Calculated properties

monoclinic CdHgZn₈S₂Te₈ in Cm by r2SCAN0 => computed energy band gap 1.74 eV
monoclinic CaTl₂Br₄ in C2/m, (001) face, 15.8 Å slab by hybrid DFT (HSE06) => computed energy band gap 4.41 eV
monoclinic Y₂Fe₂CSi₂ in C2/m by HISS => computed energy band gap 0.00 eV [experiment: band gap 0 eV (a metal, no gap)]
Ca3Mg2In3 in Immm, (010) surface, 9.8 Å film by HSE12s => computed energy band gap 0.00 eV